- monoclinic Ni₃La₂Si₂ (C2/m): r²SCAN a 11.11 Å, b 3.753 Å, lattice constant c 6.941 Å, crystal density 6.782 g cm⁻³, mean nearest-neighbour distance 2.533 Å, interaxial angle β in the conventional cell 120.3 deg
- tetragonal ZnHf₅ (P4/mmm): r²SCAN a 3.182 Å, lattice constant c 12.44 Å
- monoclinic Bi₂Sb₂STe₅ (Cm), I_Te defect (site 5 of 5), 1 in every 15 substituted: r²SCAN+D3(BJ) a 7.591 Å, b 4.277 Å, lattice constant c 20.17 Å, average distance from the dopant site to its 3 nearest neighbors 3.207 Å, ΔV_atom/V_atom 1.079 %
- trigonal In₃Pd₂ (P3̄m1), Ca_In defect (11-fold site), 1 in every 18 substituted: r²SCAN a 4.560 Å, lattice constant c 5.618 Å, average distance from the dopant site to its 11 nearest neighbors 3.085 Å, ΔV_atom/V_atom 1.302 %
- L21 Fe₂MnSi: GGA-PBEsol a 5.521 Å [lab value: a = 5.671 Å (L2_1)]
- Cd2HgZnTe4 (Pmm2), Se substituting for Te (next to 2 Cd, 1 Hg and 1 Zn), 1 in 16: r²SCAN a 4.532 Å, b 9.070 Å, lattice constant c 6.440 Å, average distance from the dopant site to its 4 nearest neighbors 2.649 Å, ΔV_atom/V_atom -1.217 %
- cubic strontium aluminum niobate (Sr₂AlNbO₆) (Fm3̄m), Y_Sr defect, 1 in every 8 substituted: GGA-PBEsol a 7.745 Å, average distance from the dopant site to its 12 nearest neighbors 2.674 Å, ΔV_atom/V_atom -0.777 %
- orthorhombic Ga₂Zr₅Sb (Fmmm), Ge_Sb defect, 1 in every 4 substituted: r²SCAN a 10.24 Å, b 10.25 Å, lattice constant c 12.58 Å, average distance from the dopant site to its 10 nearest neighbors 2.973 Å, ΔV_atom/V_atom -0.986 %
- Mg5Ta3N8 (R-3m): r²SCAN a 6.150 Å, lattice constant c 15.17 Å
- cubic manganese aluminum (MnAl) (Pm3̄m), Rh_Al defect, 1 in every 16 substituted: r²SCAN a 3.037 Å, average distance from the dopant site to its 8 nearest neighbors 2.672 Å, ΔV_atom/V_atom 0.586 %
- tetragonal Hg₁₉Cs₅ (I4/m): r²SCAN a 12.05 Å, lattice constant c 11.08 Å [lab value: a = 11.803, c = 10.814 Å]
- tetragonal ZnIr₉V₂ (P4/mmm), Ga_Zn defect, 1 in every 4 substituted: r²SCAN a 3.819 Å, lattice constant c 11.46 Å, average distance from the dopant site to its 12 nearest neighbors 2.733 Å, ΔV_atom/V_atom 0.086 %